PET-MAD-S 1.6 (machine-learned potential) predicts that HfPtSi [F-43m] has a volume of 18.6 Å^3/atom. In the lab, HfPtSi (Pnma) shows a volume of 15.91 Å³/atom (diffraction).
RPBE predicts that rock-salt InN (-1.5% isotropic strain within the (001) plane) has a volume of 13.0 Å^3/atom. Experiment gives unstrained InN (P63mc) a volume of 15.39 Å³/atom (diffraction).
SevenNet-l3i5 (machine-learned potential) predicts that K₂Ge₂Cl₃Br₃ [P4̄m2] has a volume of 31.6 Å^3/atom.
PBEsol gives SbSe₃ [P4/mmm] a volume of 23.6 Å^3/atom.